Simulation summary

When Sr3Ir (Pnma) is calculated with vdW-DF-cx, the ρ is 5.61 g/cc, the formation energy ΔEcp relative to the most competing phases is 11 meV per atom and the N(EF) is 0.57 per eV per atom.
Measurements on YTiO3 (Pnma) find an ordered moment of 0.753 μB (for Ti, 2 K, neutron powder diffraction) and a saturation moment per atom of 0.168 μB (orthorhombic GdFeO3-type perovskite, single crystal, 5 K, SQUID magnetometry). When perovskite YTiO3 (Pnma) is calculated with r²SCAN+U, the maximum on-site magnetic moment is 0.68 μB, the magnetic polarization J is 0.20 T and the energy gain of the FM state over the most stable alternative spin configuration is 5 meV per magnetic atom.
When Sr3PtP4 (Immm) is calculated with r2SCAN meta-GGA, the bulk modulus B is 64 GPa.
When Zr5Pt3 (P63/mcm) is calculated with r2SCAN meta-GGA, the magnetic moment per atom is 0.00 μB/atom.
When GaSnO(BO3) (Pnma) is calculated with r2SCAN meta-GGA, the ρ is 5.17 g/cc, the formation energy ΔEcp relative to the most competing phases is -18 meV per atom and the cohesive energy is 5.47 eV per atom.
We ran r2SCAN meta-GGA on Bi7FeGa16S32 (I4) and found that its volume is 24.5 Å3/atom.
When Ca7MnV8O16 (C2) is calculated with HSE06 hybrid DFT, the formation energy per atom is -2.66 eV per atom.
We ran DFT (PBEsol) on Fe64NiSi63 (Pm-3m) and found that its ρ is 6.89 g/cc, its formation energy ΔEcp relative to the most competing phases is 9 meV per atom and its N(EF) is 0.19 per eV per atom.
We ran the study of doping limits (r²SCAN+rVV10, against HSE06's band edges) on Mg2In2Te5 (P-3m1) and found that its n-type doping limit below the conduction band minimum is 0.23 eV, its EF − EV at the p-type doping limit is 0.45 eV and its lower of the n-type and p-type doping limits is 0.23 eV.
When Pd5Se2 (C2/c) is calculated with r²SCAN+rVV10, the ρ is 10.13 g/cc, the formation energy ΔEcp relative to the most competing phases is 34 meV per atom, the cohesive energy is 4.16 eV per atom and the N(EF) is 0.52 per eV per atom.
When Li on Ge's site in Ge4TeSe3 (Pmn21) is calculated with a hydrogen-like model (on r²SCAN+rVV10's band mass) (remark: a hydrogen-like estimate), the acceptor ionization energy ΔEA from the valence band edge is 0.00 eV and the deepest defect level measured from the nearest band edge is 0.00 eV.
We ran r²SCANh on Au2Bi3 (P63/mmc) and found that its calculated E_gap is 0.00 eV.